First-principles data

compound & space group & system & experiment & method & remark & result \\
\hline
rock-salt TiC & - & +0.8% (110) biaxial strain & unstrained TiC (Fm-3m): volume 10.13 Å³/atom (diffraction) & rVV10 & - & mean atomic volume 10 Å³ per atom \\
ordered In$_{0.5}$Ga$_{0.5}$P & P3m1 & at the lattice parameters of InAlP$_{2}$ & In0.5Ga0.5P (alloy, F-43m): electron mass 0.092 m_e (film, optically detected cyclotron resonance) & DFT-PBEsol & - & m$_{e}$* 0.09 m_e \\
cubic AlAs & - & [001] axis strained by +1%, remaining dimensions unchanged & unstrained AlAs (zinc blende, F-43m): band gap 2.15 eV (300 K, indirect) & GW (G0W0 from PBE) & - & theoretical band gap 2.0 eV \\
SrZn$_{2}$Sb$_{2}$ & P$\bar{3}$m1 & +3% (0001) biaxial strain & - & DFT-r2SCAN & doubtful & average DOS within approximately ±0.2 eV of the Fermi level 0.041 states/eV per atom \\
hexagonal GaN & - & -0.75% (0001) biaxial strain & - & DFT-PBE & - & strain energy 1.996 meV per atom; mean in-plane stress (negative in compression) -3.121 GPa \\
InGa$_{2}$P$_{3}$ & I$\bar{4}$m2 & - & - & PET-OMAD-S (machine-learned potential) & without LO-TO splitting & maximum zone-center phonon frequency (no LO-TO splitting) 348 cm^-1 \\
IrSe$_{2}$ & P4$_{2}$/mnm & - & - & DFT-PBEsol & without LO-TO splitting & maximum zone-center phonon frequency (no LO-TO splitting) 285 cm^-1 \\
NaCl-type SrS & - & +3.6% uniaxial strain parallel to [111] & - & PET-OMAD-S (machine-learned potential) & - & strain energy 6.771 meV per atom; tension-positive uniaxial stress 2.365 GPa \\
BN & F-43m & - & density 3.5 g/cm³ (cubic (zincblende), X-ray lattice constant), a = 3.616 Å (cubic, 300 K) & rev-vdW-DF2 & - & volumetric mass density 3.474 g/cm3; mean NN distance 1.568 Å; cell parameter a 3.620 Å; minimum B–neighbor distance d$_{min}$ 1.568 Å \\
B2NP & Amm2 & - & - & PBE+D3 & - & lowest zone-centre optic mode frequency (negative when imaginary) 371.1 cm^-1 \\
Ta2B & P-3m1 & - & - & DFT-PBE & - & lowest zone-centre optic mode frequency (negative when imaginary) 121.8 cm^-1 \\
BeZnSe$_{2}$ & R3m & +0.5% (0001) biaxial strain & - & DFT-PBEsol & without LO-TO splitting & maximum zone-center phonon frequency (no LO-TO splitting) 513 cm^-1 \\
TiCu & P3m1 & - & - & DFT-r2SCAN & without LO-TO splitting & maximum zone-center phonon frequency (no LO-TO splitting) 275 cm^-1 \\
AlSb & F$\bar{4}$3m & [110] axis strained by +3%, remaining dimensions unchanged & - & DFT-PBEsol & - & strain energy 7.458 meV per atom; tension-positive uniaxial stress 2.757 GPa \\
Al2PSb & P-4m2 & +2.4% uniaxial strain along [110] & - & DFT (LDA) & - & theoretical lowest direct bandgap 0.525 eV \\
L12 PdCu3 & Pm-3m & - & - & DFT-r2SCAN & without LO-TO splitting & maximum zone-center phonon frequency (no LO-TO splitting) 243 cm^-1 \\
NaAsCO & R3m & - & - & SevenNet-0 (machine-learned potential) & doubtful: it relaxed to a cell whose proportions differ from the given one's by over 8% & mean atomic volume 36 Å³ per atom \\
MgCN$_{2}$ & R$\bar{3}$m & - & - & DFT-PBEsol & - & lowest zone-centre optic mode frequency (negative when imaginary) 257.2 cm^-1; κ$_{ph}$(300 K) perpendicular to the c axis 22.20 W m-1 K-1; directionally averaged lattice thermal conductivity at 300 K without isotope scattering 24.55 W m-1 K-1 \\
ordered Sn$_{0.5}$Ge$_{0.5}$O$_{2}$ & I4$_{1}$/a & - & - & DFT-PBEsol & - & volumetric mass density 6.799 g/cm3; mean NN distance 1.839 Å; cell parameter a 4.825 Å; cell parameter along the c axis 10.71 Å; avg. NN distance at the Sn site (8 neighbors) 2.199 Å \\
Pd & Fm-3m & at 5 GPa & Pd (Fm-3m) at ambient pressure: volume 14.75 Å³/atom (diffraction) & DFT (LDA) & - & mean atomic volume 14 Å³ per atom \\
fcc Ir & - & +1.2% uniaxial strain parallel to [001] & Ir (Fm-3m): product of resistivity and mean free path 3.8 10⁻¹⁶ Ω m² (film, 295 K, by Fuchs' model, Fuchs-Sondheimer fit of resistivity against thickness) & AM05 & - & average DOS within approximately ±0.2 eV of the Fermi level 0.901 states/eV per atom; average Fermi velocity 7.996 10⁵ m/s; free-carrier plasma energy averaged over all directions 10.65 eV; basal-plane Drude plasma energy ħω_p 10.63 eV; intraband plasma energy for polarisation parallel to the c axis 10.70 eV; directionally averaged resistivity–mean free path product 3.694 10⁻¹⁶ Ω m² \\
α-GeTe & R3m & +2% (0001) biaxial strain & unstrained GeTe (R3m): Poisson's ratio 0.27 (resonant ultrasound spectroscopy at room temperature), longitudinal speed of sound 3.3 km/s (polycrystal, resonant ultrasound spectroscopy) & DFT-PBEsol & - & c$_{33}$ 54.19 GPa; c$_{44}$ 18.86 GPa; strain energy 6.342 meV per atom; mean in-plane stress (negative in compression) 1.903 GPa; Poisson's ratio (Voigt–Reuss–Hill average) 0.261; polycrystalline longitudinal elastic wave velocity v$_{l}$ 3.369 km s⁻¹ \\
hexagonal La$_{2}$O$_{2}$S & - & at a pressure of 8 GPa & La2O2S (P-3m1) at ambient pressure: volume 19.70 Å³/atom (diffraction) & PET-OMat-S+D3(BJ) (machine-learned potential) & - & mean atomic volume 18 Å³ per atom \\
ZrTi$_{2}$N$_{3}$ & P$\bar{3}$m1 & - & - & DFT-PBE & - & average DOS within approximately ±0.2 eV of the Fermi level 0.353 states/eV per atom \\